DFT results

compound & space group & case & method & remark & result & experimental value \\
\hline
AgBiV4O12 & P-1 & - & PET-OMAD-S (machine-learned potential) & - & bulk modulus 42 GPa & - \\
Ni₃TeO₆ (trinickel tellurate) & R3, rhombohedral & - & PBEsol & not the ground state & volume 10 Å^3/atom & volume = 10.34 Å³/atom (diffraction) \\
HfCoNiSi2 & I-4m2 & - & PBEsol & - & D_calc 8.942 g/cc; average distance from each atom to its closest neighbor 2.356 Å & - \\
ordered SnTe₀.₇₅Se₀.₂₅ & - & two-dimensional crystal & LDA & - & electron affinity χ 3.8 eV & - \\
ordered AlAs₀.₅Sb₀.₅ & P3m1, trigonal & - & PBE+D3(BJ) & - & lowest zone-center optical phonon frequency (negative if imaginary) 53.92 cm⁻¹ & - \\
Ba2Pd4PSi3 & P4mm & - & PBE & - & volume 20 Å^3/atom & - \\
half-Heusler DyPtBi & - & - & PBEsol & - & volume 25 Å^3/atom & - \\
SrPbCl₄ & R-3m, rhombohedral & - & LDA & - & single-crystal elastic constant C13 41.83 GPa; single-crystal elastic constant C33 62.31 GPa; single-crystal elastic constant C44 20.12 GPa; Poisson's ratio (Voigt–Reuss–Hill average) 0.364; isotropic aggregate V_P 3.860 km/s; polycrystalline shear wave velocity 1.786 km/s & - \\
Ti4Y2O9 & R3 & - & PBEsol & - & formation enthalpy -3.1 eV/atom & - \\
Zr₃Mo₂AlN₆ & P3m1, trigonal & uniaxially strained by -1.5% along [0001] & r2SCAN+SOC & - & calculated bandgap energy 0.0 eV & - \\
SnO₂ (tin(IV) oxide) & P4₂/nmc, tetragonal & lattice fixed to that of ZrO₂ & r2SCAN & - & single-crystal elastic constant C11 283.2 GPa; single-crystal elastic constant C12 266.6 GPa; single-crystal elastic constant C13 67.99 GPa; single-crystal elastic constant C33 282.1 GPa; single-crystal elastic constant C44 -31.65 GPa & - \\
Ti₃ReS₄Se₄ & P-6m2, hexagonal & - & LDA & - & electronic density of states near the Fermi level (within about 0.4 eV) 0.486 states/eV per atom & - \\
WGeSi & Pmc2₁, orthorhombic & - & SCAN & doubtful: it includes the strain energy of another functional's geometry & formation enthalpy -0.1 eV/atom & - \\
CuBiSe₂ & P3m1, trigonal & - & PBE & - & electronic density of states near the Fermi level (within about 0.2 eV) 0.430 states/eV per atom & - \\
2H-barium manganese trioxide & P6₃/mmc, hexagonal & - & r2SCAN & doubtful: it includes the strain energy of another functional's geometry & relative energy E_rel (reference: P63mc structure) -0.05 meV atom⁻¹ & - \\
ordered AlP₀.₂₅As₀.₇₅ & Pmm2, orthorhombic & ε_biax = +2% in the (001) plane & PBEsol+D3(BJ) & - & volume 22 Å^3/atom & - \\
PdNi & P-3m1, trigonal & - & PBEsol & - & ω_p (basal plane) 6.014 eV; c-axis Drude plasma frequency 5.529 eV; directionally averaged resistivity–mean free path product 5.717 10⁻¹⁶ Ω m²; in-plane ρλ product 5.324 10⁻¹⁶ Ω m²; ρλ along the c-axis 6.707 10⁻¹⁶ Ω m²; Poisson's ratio (Voigt–Reuss–Hill average) 0.368 & - \\
Pb₂InVO₆ & Pmm2, orthorhombic & - & LDA & - & volume 14 Å^3/atom & - \\
ordered Ba₀.₇₅Ca₀.₂₅H₂ & Pm-3m, cubic & - & PET-MAD-S 1.6+D3(BJ) (machine-learned potential) & - & lowest zone-center optical phonon frequency (negative if imaginary) 94.31 cm⁻¹ & - \\
LaF₃ (lanthanum(III) fluoride) & Pnma, orthorhombic & - & HSE06+D3(BJ)-ATM & - & calculated bandgap energy 9.7 eV & LaF3 (P-3c1): band gap = 9.7 eV \\
YScBN₃ & I4mm, tetragonal & - & PBEsol & - & volume 12 Å^3/atom & - \\
AgAsO₂ & C2/m, monoclinic & - & SevenNet-0 (machine-learned potential) & - & formation enthalpy -0.7 eV/atom & - \\
HfFe2 & Fd-3m & spins ferromagnetic & r2SCAN & - & net magnetization 1.2 μ_B/atom & HfFe2 (MgCu2 type, Fd-3m): saturation moment per atom = 0.973 μB \\
TiSiO4 & Cmmm & - & LDA & - & calculated minimum direct energy gap 0.882 eV & - \\